GdC2 (I4/mmm, No. 139) / r²SCAN+rVV10 / enthalpy of formation -0.33 eV/atom; vs expt.: formation enthalpy -25 kcal/mol (298 K)
KIn(TeO3)2 (Pnma) / r²SCAN+rVV10 / enthalpy of formation -1.54 eV/atom
GdAl2 (Fd-3m, No. 227) / vdW-DF2 / unit-cell parameter a 8.013 angstrom; vs expt.: a = 7.902 Å (MgCu2 type, X-ray diffraction)
anglesite (PbSO4) / vdW-DF-cx / mean atomic volume 13.2 A^3/atom
CsCl-type LaMg / r²SCAN+D3 / enthalpy of formation -0.12 eV/atom; vs expt.: formation enthalpy -24.3 kJ/mol, or -0.126 eV/atom (298 K)
kosmochlor (NaCrSi2O6) / vdW-DF3-opt2 / unit-cell parameter a 9.623 angstrom / cell parameter along the b axis 8.699 angstrom / c-axis length 5.278 angstrom / beta 107.35 deg; vs expt.: a = 9.579, b = 8.722, c = 5.267 Å (single crystal, 297 K, single-crystal X-ray diffraction, on the paper's own axes)
Bi2Ge3O9 (P63/m) / optB86b-vdW / enthalpy of formation -1.62 eV/atom
FeI2 (P-3m1), on the r2SCAN+U+rVV10 structure / CAM-B3LYP / calculated smallest direct band-gap energy E_g,dir 5.59 eV
scheelite-type BaMoO4 (I41/a) / r²SCAN0 / calculated VBM–CBM gap 6.86 eV; vs expt.: optical gap 4.47 eV (scheelite, powder, ball-milled 30 min at 850 rpm, crystallite size 27 nm, UV-Vis absorption)
σ-Ta2Al / PET-MAD (a learned potential that was trained on r²SCAN), at its own relaxed structure and not DFT's / mean atomic volume 16.9 A^3/atom
fergusonite LaNbO4 (C2/c, No. 15) / GGA-PBEsol / enthalpy of formation -3.21 eV/atom
BaMnF4 (Cmc21, No. 36) / PBE0 / B_0 57 GPa